Within HSE06, neutral Va(Se) in W3MoS6Se2 in #187 (36-atom host supercell) is found to have a calculated width of the largest electronic gap close to EF of 0.679 eV and a calculated HOMO-LUMO energy gap ΔEHL of 0.679 eV.

Within r2SCAN+D3(BJ), a neutral V-on-P antisite in a sheet of VPO5 (28-atom cell) is found to have a calculated width of the largest electronic gap close to EF of 1.986 eV and a calculated HOMO-LUMO energy gap ΔEHL of 1.986 eV.

Within r2SCAN+D3(BJ)-ATM, CdGa6N2P5 in #5 (long dopant–dopant distance) is found to have a calculated width of the largest electronic gap close to EF of 0.208 eV and a calculated HOMO-LUMO energy gap ΔEHL of 0.000 eV.

Within DSH, N(O) (site 3 of 9) in lanthanum yttrium scandium oxide (La3YSc2O9) in #8 (on 1 of 27 sublattice sites) (remark: doubtful) is found to have a calculated width of the largest electronic gap close to EF of 3.942 eV.

Ba(Cs) in cesium yttrium manganese bromide (CsYMnBr6) in #149 (on 1 of 6 sublattice sites) was studied in r2SCAN+rVV10, where its calculated width of the largest electronic gap close to EF equals 3.246 eV and its calculated HOMO-LUMO energy gap ΔEHL equals 0.000 eV.

Within HSE06, Zn(Bi) (site 3 of 4) in bismuth tantalum oxide (Bi4Ta2O11) in #2 (on 1 of 8 sublattice sites) is found to have a calculated width of the largest electronic gap close to EF of 2.635 eV, a calculated HOMO-LUMO energy gap ΔEHL of 0.907 eV, a net magnetic moment of the simulation cell (spin only) of 1 Bohr magnetons and a largest single-site spin moment (m_max) of 0.165 Bohr magnetons.

K(Y) in M-yttrium orthoniobate (on 1 of 4 sublattice sites) was studied in r2SCAN0, where its calculated width of the largest electronic gap close to EF equals 2.333 eV, its net magnetic moment of the simulation cell (spin only) equals 2 Bohr magnetons and its largest single-site spin moment (m_max) equals 0.526 Bohr magnetons. Experimentally, undoped YNbO4 (monoclinic fergusonite, C2/c) has a band gap of 4.55 eV (powder, UV-vis diffuse reflectance).

Within HSE06, neutral Se(Pt) in a sheet of manganese platinum selenide (MnPt2Se6) (27-atom host supercell) is found to have a calculated width of the largest electronic gap close to EF of 0.876 eV, a calculated HOMO-LUMO energy gap ΔEHL of 0.876 eV, a net magnetic moment of the simulation cell (spin only) of 9 Bohr magnetons and a largest single-site spin moment (m_max) of 3.703 Bohr magnetons.

Neutral Nb(i) in magnesium niobium oxide (Mg2Nb2O7) in #2 (44-atom host supercell) was studied in r2SCAN, where its calculated width of the largest electronic gap close to EF equals 2.223 eV and its calculated HOMO-LUMO energy gap ΔEHL equals 0.537 eV.

tellurium(VI) oxide in #167 was studied in WC, where its calculated width of the largest electronic gap close to EF equals 1.262 eV and its calculated HOMO-LUMO energy gap ΔEHL equals 1.262 eV. In the lab, it shows a band gap of 3.25 eV (VF3-type rhombohedral (phase I, beta-TeO3), powder).

Within DD-r2SCANH, lanthanum scandium indium oxide (La2ScInO6) in #14 is found to have a calculated width of the largest electronic gap close to EF of 6.163 eV and a calculated HOMO-LUMO energy gap ΔEHL of 6.163 eV.

As(Se) (site 1 of 3) in Rb2Sb2SSe3 in #1 (on 1 of 12 sublattice sites) was studied in DD-RSH-CAM (remark: doubtful), where its calculated width of the largest electronic gap close to EF equals 1.416 eV.